Computed values

GGA-PBEsol gives the (1 0 1) surface plane of tetragonal Cu$_4$Ge$_4$Ta$_5$ (space group #87) (3.4 Å thick) a density of states within about 0.2 eV of the Fermi level of 0.808 states/eV per atom. GGA-PBEsol gives the (0 0 1) surface plane of monoclinic BiGdO$_4$ (space group #14) (7.7 Å thick) a mean distance to the nearest neighbour of 2.100 Å, a distance between the film's outermost nuclei of 6.708 Å and a shortest distance between two atoms of 2.022 Å. PET-MAD-S 1.6 (machine-learned potential) gives tetragonal AgGaS$_4$Zn$_2$ (space group #121) a formation energy of -0.83 eV/atom. r²SCAN+D3(BJ) gives the (11$\bar{2}$0) surface plane of rhombohedral BrF$_2$Rb (space group #166) (6.8 Å thick) an electron affinity of 2.80 eV. r²SCAN predicts that the (1 0 0) surface plane of orthorhombic MgS$_3$Zn$_2$ (space group #36) (5.8 Å thick) has an electron affinity of 3.14 eV. r²SCAN+SOC gives the (1 1 0) surface plane of tetragonal Ag$_3$Pt$_2$ (space group #84) (8.9 Å thick) a density of states within about 0.2 eV of the Fermi level of 0.584 states/eV per atom. Experiment gives GeI2 (P-3m1) a band gap of 2.59 eV (optical measurement). HSE gives hexagonal germanium diiodide (space group #186) a calculated band gap of 2.59 eV. TM gives Pt substituting for Zn in LiNbO3-type ZnTiO3 (space group R3c) (1 in 8) (remark: doubtful: it includes the strain energy of another functional's geometry) a substitution energy of 4.24 eV. DD-RSH-CAM gives B at the Al position in orthorhombic Al$_2$In$_2$N$_5$Sc (space group #44) (substitution level 1/10) a calculated widest gap near the Fermi level of 3.053 eV and a calculated gap between filled and empty levels of 3.053 eV. r²SCAN gives Ge at the P position (4-fold site) in tetragonal Cd$_4$CsP$_3$ (space group #123) (substitution level 1/12) a calculated gap between filled and empty levels of 0.000 eV. vdW-DF-cx predicts that the (0001) surface plane of trigonal Ag$_3$AuPt$_2$ (space group #164) (21.2 Å thick) has a work function of 4.91 eV. HSEsol gives Fe2Ga3 (space group P-3m1) a magnetic moment of 0.96 μB/atom. HSE gives a neutral missing Y atom (site 2 of 2) in monoclinic Ge$_4$Ni$_7$Y$_3$ (space group #12) (28-atom host supercell, chemical potentials taken from the elemental phases) (remark: doubtful: it includes the strain energy of another functional's geometry) a formation energy of 4.21 eV. HSE predicts that the (11$\bar{2}$0) surface plane of rhombohedral S$_3$SnSr (space group #148) (13.6 Å thick) has an electron affinity of 4.18 eV. HSE gives the (100) surface of Ta2Si (space group I4/mcm) (6.1 Å film) a work function of 3.81 eV. MACE-MPA-0 (machine-learned potential) gives tetragonal AgRh$_2$Y$_3$ (space group #123) (remark: without LO-TO splitting) a highest zone-center phonon of 163 cm-1. HISS gives the (10$\bar{1}$0) surface plane of rhombohedral Cl$_6$MnSnTl$_2$ (space group #148) (8.6 Å thick) (remark: not the ground state; doubtful: it includes the strain energy of another functional's geometry) a surface energy of 0.08 J/m2. PET-MAD-S 1.6 (machine-learned potential) predicts that K2LiSb (space group Cmcm) has a formation energy of -0.61 eV/atom. LDA gives CoPtSi (space group F-43m) a density of states within about 0.4 eV of the Fermi level of 0.597 states/eV per atom. GGA-PBEsol gives Fe at the W position in orthorhombic PtRhVW (space group #47) (substitution level 1/8) a density of states within about 0.4 eV of the Fermi level of 0.672 states/eV per atom, a spin polarisation near the Fermi level of -2.01 %, a net spin moment of the cell of 1.32 μB and a largest spin moment on one atom of 2.404 μB. PBEsol+D3(BJ) gives tetragonal CdMgP$_4$Si$_2$ (space group #82) a calculated widest gap near the Fermi level of 1.379 eV and a calculated gap between filled and empty levels of 1.379 eV. GGA-PBEsol gives tetragonal Ge$_4$MnSe$_5$ (space group #79) a volume of 20.9 Å³/atom. HSEsol predicts that a neutral missing Al atom (site 2 of 2) in tetragonal Al$_2$Ga$_5$InN$_8$ (space group #111) (32-atom host supercell) (remark: doubtful: the k-mesh, or the interpolation on it, may be too coarse) has a calculated widest gap near the Fermi level of 1.394 eV, a calculated gap between filled and empty levels of 0.000 eV, a net spin moment of the cell of 0.999 μB and a largest spin moment on one atom of 0.189 μB. SevenNet-l3i5 (machine-learned potential) gives La4In3 (space group R-3) (remark: without LO-TO splitting) a highest zone-center phonon of 90 cm-1. HSE gives NiI3 (space group P321) (remark: doubtful: it includes the strain energy of another functional's geometry) a formation energy of -0.18 eV/atom. r²SCAN predicts that rhombohedral BInP$_2$ (space group #160) has a density of states within about 0.4 eV of the Fermi level of 0.059 states/eV per atom. HSE predicts that the (0 0 1) surface plane of orthorhombic PdSr$_2$ (space group #62) (14.5 Å thick) has a work function of 2.55 eV. PET-OMat-S (machine-learned potential) gives Bi at the Zn position in orthorhombic S$_3$Sr$_2$Zn (space group #62) (substitution level 1/8) a substitution energy of 2.62 eV. optPBE-vdW gives triclinic Au$_8$Ca$_3$Sn$_3$ (space group #2) a density of states within about 0.4 eV of the Fermi level of 0.379 states/eV per atom. GGA-PBEsol predicts that rhombohedral AlBaPdZn (space group #160) has a lowest optical phonon at the zone centre (negative if imaginary) of 59.18 cm⁻¹. r²SCAN gives Mo substituting for Si (site 3 of 3) in 6H-SiC (space group P63mc) (1 in 24) a substitution energy of 3.97 eV. optB88-vdW predicts that rhombohedral Ba$_6$IrPt (space group #148) has a density of states within about 0.2 eV of the Fermi level of 0.885 states/eV per atom.